DFT results

Formula & Symmetry & Case & Functional & Remark & Highest zone-center phonon [cm-1] & experiment \\
\hline
Si3Ge7 & R3m, No. 160 & - & GFN1-xTB (tight binding) & without LO-TO splitting & 323 & - \\
BN & F-43m & -1.2% uniaxial strain along [110] & GGA-PBE & without LO-TO splitting & 1056 & unstrained BN (zinc blende, F-43m): highest zone-centre phonon 1055 cm⁻¹ (UV Raman) \\